First-principles data

DFT-r2SCAN run on Sr₂FePt₄Ge₃ [P4̄m2, tetragonal] finished: formation energy from the elements = -0.75 eV/atom
r²SCAN+rVV10 run on Tl₃Ac₂PuSe₆ [C2/m, monoclinic] finished: thallium 6s occupation number per atom = 1.9, centre of gravity of the occupied Tl 6s states with respect to the top of the valence band = -4.56 eV, thallium 6p occupation number per atom = 0.9, actinium 6d occupation number per atom = 1.8, actinium 5f occupation number per atom = 0.4, centre of gravity of the occupied Ac 5f states with respect to the top of the valence band = -2.35 eV
DFT-r2SCAN run on ScAg₈In₂ [C2/m, monoclinic] finished: absorptive part of the interband relative permittivity at 3 eV = 8.4, absorptive part of the interband relative permittivity at 5 eV = 4.0
DFT-r2SCAN run on Nb₃O₈ [Pmma, orthorhombic] finished: magnetic moment = 0.09 μB/atom
DFT-r2SCAN run on MgCoGe [Pnma, orthorhombic] finished: ρλ product along the least favorable axis = 51.9 ×10⁻¹⁶ Ω m²
r²SCAN+rVV10 run on Li₃Ce₃HfSe₈ [R3̄m, rhombohedral] finished: distance between the nearest hafnium and selenium atoms = 2.70 angstrom, distance between the nearest lithium and selenium atoms = 2.82 angstrom, distance between the nearest cerium and selenium atoms = 2.93 angstrom
DFT-r2SCAN run on Sc₂NbRu₅Si₂ [P4/mbm, tetragonal] finished: real permittivity ε′ at 633 nm = 23, ε2 at 633 nm = 21
DFT-r2SCAN run on Pt5Al3 [Cmmm] finished: distance between the nearest platinum and aluminum atoms = 2.50 angstrom, shortest Pt–Pt bond length = 2.72 angstrom
DFT-r2SCAN run on YZrAu [P2₁/m, monoclinic] finished: average Bader volume of Y = 16.8 Å^3, average Bader volume of Zr = 21.0 Å^3, average Bader volume of Au = 34.1 Å^3
DFT-r2SCAN run on LT-Li₆PS₅I finished: non-SOC r2SCAN band gap = 2.72 eV [experiment: Li6PS5I (F-43m): band gap = 3.91 eV (powder, UV-vis diffuse reflectance)]
DFT-r2SCAN run on Zr₄CN₃ [R3̄m, rhombohedral] finished: Zr-4d N(EF) per eV per Zr atom = 0.46, C-2p N(EF) per eV per C atom = 0.10, N-2p N(EF) per eV per N atom = 0.11
r²SCAN+rVV10 run on PbSeCl [C2/m, monoclinic] finished: formation energy from the elements = -0.90 eV/atom
r²SCAN+rVV10 shifted to the HSE06 gap run on C₉H₁₃F₆N₂O₂PRu [P1, triclinic] finished: energy at which direct absorption first reaches 1 per micrometre = 4.57 eV, calculated offset of the absorption onset above the band gap = 0.02 eV, energy at which direct absorption first reaches 10 per micrometre = 5.79 eV, direct optical absorption coefficient α at λ = 589 nm = 0.00 per μm, theoretical maximum power conversion efficiency of a 0.5 μm thick solar cell from direct absorption = 0.0 %
DFT-r2SCAN run on Zn₃Al₅ [P4/mmm, tetragonal] finished: unscreened free-carrier plasma energy ħω_p = 10.33 eV, minimum unscreened ħω_p over polarizations = 8.94 eV, lowest plasmon energy ħω_pl = 14.72 eV, −ε′/ε″ (633 nm) = 1.1, solar energy absorption of an opaque layer = 11 %, visible light transmission (VLT) through a 10 nm film = 8 %
r²SCAN+rVV10 run on C15H15N3O5 [P-1] finished: distance between the nearest hydrogen and nitrogen atoms = 1.02 angstrom, distance between the nearest hydrogen and oxygen atoms = 1.03 angstrom, distance between the nearest carbon and hydrogen atoms = 1.08 angstrom, distance between the nearest carbon and oxygen atoms = 1.23 angstrom, distance between the nearest carbon and nitrogen atoms = 1.33 angstrom, shortest C–C bond length = 1.38 angstrom
DFT-r2SCAN run on SrGaSiH [P3m1, trigonal] finished: effective mass of conduction electrons within the a–b plane = 0.22 mₑ, electron effective mass along the c axis = 0.74 mₑ
DFT-r2SCAN run on Ca₅Mg₂Ni₂ [Cmce, orthorhombic] finished: shortest Ni–Ni bond length = 2.26 angstrom, distance between the nearest calcium and nickel atoms = 3.00 angstrom, distance between the nearest calcium and magnesium atoms = 3.46 angstrom
r²SCAN+rVV10 run on Sr₂PtAl [R3m, rhombohedral] finished: elastic tensor component C11 = 51.2 GPa, elastic tensor component C12 = 37.4 GPa, elastic tensor component C13 = 15.2 GPa, elastic tensor component C33 = 34.0 GPa, elastic tensor component C44 = 5.0 GPa, elastic tensor component C14 = 2.1 GPa
DFT-r2SCAN run on CaMgSn6 [P4/mmm] finished: atomic volume = 26.1 Å^3/atom
DFT-r2SCAN run on ScRh₃Sn₂ [P3̄m1, trigonal] finished: average Bader volume of Sc = 10.2 Å^3, average Bader volume of Rh = 18.8 Å^3, average Bader volume of Sn = 16.9 Å^3
DFT-r2SCAN run on Y3NiSe2 [Immm] finished: largest sphere-integrated spin magnetic moment = 0.17 μB
DFT-r2SCAN run on Y₃PtAu₂ [P4/mmm, tetragonal] finished: formation energy from the elements = -1.03 eV/atom
r²SCAN+U run on Sr2VO4 [P21/c] finished: E(VB) − E(VB−1) in the spin channel of the valence-band maximum = 0.00 eV
DFT-r2SCAN run on SrPd₂SnAs [P4/nmm, tetragonal] finished: Sr-site Vzz = -1.49 ×10²¹ V/m², EFG asymmetry parameter η at the Sr site = 0.00, abs(CQ) for Sr = 11.0 MHz, max. NQR freq. (Sr) = 1.83 MHz, Sn-site Vzz = 1.48 ×10²¹ V/m², EFG asymmetry parameter η at the Sn site = 0.00